DFT results

At the AM05 level, BaSrSnGe (#5) shows a density of states within about 0.4 eV of the Fermi level of 0.403 states/eV per atom.
According to DFT (PBEsol), Ti4Co16CuNi3 (P-43m) has a density of states within about 0.4 eV of the Fermi level of 1.322 states/eV per atom, a spin polarisation near the Fermi level of -58.39 %, a largest spin moment on one atom of 1.308 μB and an energy of mixing from TiCo4Cu and TiCo4Ni in the F-43m structure of -0.488 meV/atom.
According to MS-B86bl, Cd substituting for Cu in CaNi3CuB (P6/mmm) (1 in 6) has a density of states within about 0.4 eV of the Fermi level of 0.380 states/eV per atom.
At the DFT (PBEsol) level, the point defect Tl_Ga in MgIn₉Ga₂ (#123) (1 in 4) shows a density of states within about 0.4 eV of the Fermi level of 0.420 states/eV per atom.
At the DFT (r2SCAN) level, Pt substituting for Ru in ScRuAl5 (P4/mmm) (1 in 4) shows a density of states within about 0.4 eV of the Fermi level of 0.313 states/eV per atom.
At the DFT (r2SCAN) level, the neutral point defect Nᵢ in Nb₄AlB (#124) (24-atom cell) shows a density of states within about 0.4 eV of the Fermi level of 0.483 states/eV per atom.
According to DFT (r2SCAN), the point defect Ni_Pd in Ca₂PtPd (#225) (1 in 8) has a density of states within about 0.4 eV of the Fermi level of 0.290 states/eV per atom.
At the DFT (r2SCAN) level, triiron silicide (#225) shows a density of states within about 0.4 eV of the Fermi level of 0.702 states/eV per atom, a spin polarisation near the Fermi level of -31.59 % and a largest spin moment on one atom of 2.571 μB. In the lab, it shows an ordered moment of 1.35 μB (DO3 ordered, for Fe, polarized neutron diffraction).
At the DFT (r2SCAN) level, the point defect Zn_Al in Pt₅AlSi (#123) (1 in 4) shows a density of states within about 0.4 eV of the Fermi level of 0.472 states/eV per atom.
At the MS-B86bl level, the point defect Na_Nb in NbRh₃ (#221) (12.5% Na) shows a density of states within about 0.4 eV of the Fermi level of 0.637 states/eV per atom.
At the rVV10 level, TcF₂Cl₂ (#65) shows a density of states within about 0.4 eV of the Fermi level of 0.974 states/eV per atom.
At the vdW-DF-cx level, B substituting for N (site 4 of 4) in Ta3Nb4N7 (I4/mmm) (14.3% B) shows a density of states within about 0.4 eV of the Fermi level of 0.397 states/eV per atom.
At the r2SCAN+D3(BJ)-ATM+SOC level, Sc4Au2AgGa (R-3m) shows a density of states within about 0.4 eV of the Fermi level of 0.718 states/eV per atom.
At the DFT (r2SCAN) level, the point defect Ca_Mg in MgIrNiGa (#216) (25% Ca) shows a density of states within about 0.4 eV of the Fermi level of 0.392 states/eV per atom.
According to DFT (r2SCAN), the point defect Ca_Mg in Mg₂AuAg (#123) (1 in 16) has a density of states within about 0.4 eV of the Fermi level of 0.281 states/eV per atom.
At the OFR2 level, the point defect In_Al (site 1 of 6) in RuCu₃Al₆ (#156) (1 in 18) shows a density of states within about 0.4 eV of the Fermi level of 0.217 states/eV per atom.
At the r2SCAN+SOC level, AuZn5 (P21/m) shows a density of states within about 0.4 eV of the Fermi level of 0.242 states/eV per atom.
At the DFT (PBEsol) level, a neutral Ru interstitial in SrRuP (P4/nmm) (24-atom cell) shows a density of states within about 0.4 eV of the Fermi level of 0.536 states/eV per atom.
At the r2SCAN+SOC level, the point defect Ag_Au in Nb₃Au (#123) (1 in 8) shows a density of states within about 0.4 eV of the Fermi level of 0.862 states/eV per atom.
According to DFT (r2SCAN), the neutral point defect Mnᵢ in Mg₁₄MnBi (#187) (32-atom cell) has a density of states within about 0.4 eV of the Fermi level of 0.448 states/eV per atom, a spin polarisation near the Fermi level of -19.80 %, a net spin moment of the cell of 11.37 μB and a largest spin moment on one atom of 4.337 μB.
At the DFT (r2SCAN) level, Y₄SnC₂Bi (#187) shows a density of states within about 0.4 eV of the Fermi level of 0.291 states/eV per atom.
At the DFT-LDA level, the point defect Mg_Ca in CaNiCu₄ (#187) (25% Mg) shows a density of states within about 0.4 eV of the Fermi level of 0.380 states/eV per atom.
At the HISS level, the point defect Cd_Au in LaAu₂Ge₂ (#139) (1 in 10) shows a density of states within about 0.4 eV of the Fermi level of 0.188 states/eV per atom.
At the hybrid DFT (HSE06) level, Si substituting for Ge (next to 2 Ge, 5 Hf and 4 Mo) in Hf5Mo5Ge6 (P321) (1 in 12) shows a density of states within about 0.4 eV of the Fermi level of 0.464 states/eV per atom.
At the DFT (PBEsol) level, Ta substituting for Hf (site 2 of 3) in Hf3TiIn (Cmcm) (16.7% Ta) shows a density of states within about 0.4 eV of the Fermi level of 0.986 states/eV per atom.
At the BEEF-vdW level, a neutral Sb vacancy (next to 3 Cu) in Sr2NiCuSb2 (P-6m2) (24-atom cell) (remark: doubtful) shows a density of states within about 0.4 eV of the Fermi level of 0.488 states/eV per atom.
According to vdW-DF-cx, the point defect Y_La in LaCoIn₅ (#123) (1 in 4) has a density of states within about 0.4 eV of the Fermi level of 0.477 states/eV per atom.
According to optB88-vdW, the point defect Pb_Zr in 1T-zirconium ditelluride (#164) (1 in 9) has a density of states within about 0.4 eV of the Fermi level of 0.381 states/eV per atom.
According to HISS, MgLa₂Sn₈ (#123) has a density of states within about 0.4 eV of the Fermi level of 0.442 states/eV per atom.
According to DFT (PBEsol), a neutral Sb vacancy (next to 1 Au, 1 Co and 2 Sb) in Co3AuSb12 (R-3) (32-atom cell) has a density of states within about 0.4 eV of the Fermi level of 0.395 states/eV per atom.
According to AM05, ZrTaIr₂ (#123) has a density of states within about 0.4 eV of the Fermi level of 0.735 states/eV per atom.
According to DFT (r2SCAN), Pd3Ag7 (P-1) has a density of states within about 0.4 eV of the Fermi level of 0.274 states/eV per atom.